First-principles data

r2SCAN+rVV10 predicts that C11H10CdN2O5 in P-1 has a mean Bader basin volume V_Bader of N of 13.9 Å^3, a mean Bader basin volume V_Bader of H of 4.8 Å^3, a mean Bader basin volume V_Bader of Cd of 15.2 Å^3, a mean Bader basin volume V_Bader of C of 9.2 Å^3 and a mean Bader basin volume V_Bader of O of 16.3 Å^3.
r2SCAN meta-GGA predicts that Y5As4Se in Immm, no. 71 has a G-modulus of 57.3 GPa, a Young's modulus of 139 GPa, a ν of 0.22, a volumetric mass density of 5.57 g cm⁻³, an inverse volume compressibility of 82.2 GPa and a universal elastic anisotropy (AU) of 0.50.
r2SCAN meta-GGA predicts that Ca2YRuO6 in P21/c, no. 14 has an average net Bader charge per Ca atom of 1.60 e, an average net Bader charge per Y atom of 2.19 e, an average net Bader charge per Ru atom of 2.16 e and an average net Bader charge per O atom of -1.26 e.
r2SCAN+rVV10 gives CsFe4HC13O13 in Cc, no. 9 an energy above the convex hull of 389 meV atom⁻¹, an E_coh of 5.73 eV/atom and a volumetric mass density of 2.49 g cm⁻³.
r2SCAN meta-GGA gives GaRuO4 in P21/c, no. 14 an effective mass of conduction electrons along a direction inclined 11° to the reciprocal lattice vector a* of 1.2 m_e, an electron m* (∥ b) of 4.8 m_e and a me* at 11° from c of 5.1 m_e.
r2SCAN meta-GGA gives Ti3ON3 in I-43m an ε″ (interband, 3 eV) of 7.7 and an ε″ (interband, 5 eV) of 7.5.
r2SCAN+rVV10 gives C30H20Co2N6O8 in P-1, no. 2 a conduction-band effective mass of 24.00 m_e.
r2SCAN meta-GGA gives NaRa3PdO6 in R-3c, no. 167 a main component Vzz of the EFG tensor at O of 11.4 ×10²¹ V/m², a ηQ(O) of 0.21, a modulus of the oxygen nuclear quadrupole coupling e²Qq/h of 7.03 MHz and a highest pure quadrupole resonance frequency of oxygen of 2.09 MHz.
r2SCAN meta-GGA predicts that CaZrZn in I4/mmm, no. 139 has a C_abs/V of a small sphere in water (400–700 nm) of 25 μm²/μm³ and a C_abs/V of a small sphere in water (700–1350 nm) of 4.7 μm²/μm³.
r2SCAN+U predicts that BaCu(TeO3)2 in C2/c has a Ba 5p electron count per atom (filled states) of 5.9, a Ba 5p-band center vs. VBM (occupied states) of -10.47 eV, a Cu 3d electron count per atom (filled states) of 9.2, a Cu 3d-band center vs. VBM (occupied states) of -3.52 eV, a Te 5s electron count per atom (filled states) of 1.3 and a Te 5s-band center vs. VBM (occupied states) of -8.04 eV.
r2SCAN+rVV10 shifted to the HSE06 gap predicts that KLaGeSe4 in P21, no. 4 has a RI (long-wavelength limit) of 2.38, an ε_inf of 5.69, a refractive index at a wavelength of 589 nm of 2.56, a long-wavelength Δn of 0.108, a Δn(589 nm) of 0.159 and an energy at which direct absorption first reaches 1 per micrometre of 2.74 eV.
r2SCAN+rVV10 predicts that CaMg5(CO3)(PO4)3(OH) in P-1, no. 2 has a minimum hydrogen–oxygen bond distance d_min of 0.97 Å, a minimum carbon–oxygen bond distance d_min of 1.28 Å, a minimum phosphorus–oxygen bond distance d_min of 1.53 Å, a minimum magnesium–oxygen bond distance d_min of 1.99 Å and a minimum calcium–oxygen bond distance d_min of 2.30 Å.
r2SCAN+U predicts that TlGaUCl6 in P-31c, no. 163 has a main component Vzz of the EFG tensor at Cl of -3.89 ×10²¹ V/m², a ηQ(Cl) of 0.75, a modulus of the chlorine nuclear quadrupole coupling e²Qq/h of 7.69 MHz and a highest pure quadrupole resonance frequency of chlorine of 4.19 MHz.
r2SCAN+rVV10 predicts that KIrCl6 in C2/c, no. 15 has an atomization energy per atom with SOC of 2.99 eV/atom.
r2SCAN meta-GGA gives Hf6N in P-31m a mean Bader basin volume V_Bader of Hf of 21.0 Å^3 and a mean Bader basin volume V_Bader of N of 11.6 Å^3.
r2SCAN meta-GGA gives NiRh2Pt in I-4m2, no. 119 an ε″ (interband, 3 eV) of 14 and an ε″ (interband, 5 eV) of 4.8.
r2SCAN+rVV10 predicts that La3SbS6 in Cmc21, no. 36 has a mean Bader basin volume V_Bader of La of 21.3 Å^3, a mean Bader basin volume V_Bader of Sb of 24.5 Å^3 and a mean Bader basin volume V_Bader of S of 30.4 Å^3.
r2SCAN meta-GGA gives Th2ScNi2 in P4/mbm an ε″ (interband, 3 eV) of 18 and an ε″ (interband, 5 eV) of 9.1.
r2SCAN meta-GGA gives Sr2CaAl9 in R-3m, no. 166 a CIE 1976 lightness of 85, an a* of 0.00, a b* value of 0.00 and a chroma in the CIE L*a*b* colour space of 0.00.
r2SCAN meta-GGA gives Sr3Rh4Al12 in P63/mmc, no. 194 a main component Vzz of the EFG tensor at Sr of 8.93 ×10²¹ V/m², a ηQ(Sr) of 0.11, a modulus of the strontium nuclear quadrupole coupling e²Qq/h of 65.8 MHz and a highest pure quadrupole resonance frequency of strontium of 11.0 MHz.
r2SCAN+rVV10 predicts that C2H4N6O2 in C2/c has an atomic volume of 9.5 Å³ per atom. As measured, it has a volume of 9.95 Å³/atom (150 K, diffraction).
r2SCAN+U gives SrLaMnTiO6 in P2/c a site-projected magnetic moment of Mn of 3.46 Bohr magnetons.
HSE06 hybrid DFT gives CsLiSnS2 in C2/m, no. 12 a calculated band gap of 2.06 eV.
r2SCAN meta-GGA predicts that Ca3Zn2Sn in Cmmm, no. 65 has a G-modulus of 19.2 GPa, a Young's modulus of 49.3 GPa, a ν of 0.28, a volumetric mass density of 3.97 g cm⁻³, an inverse volume compressibility of 38.0 GPa and a universal elastic anisotropy (AU) of 4.2.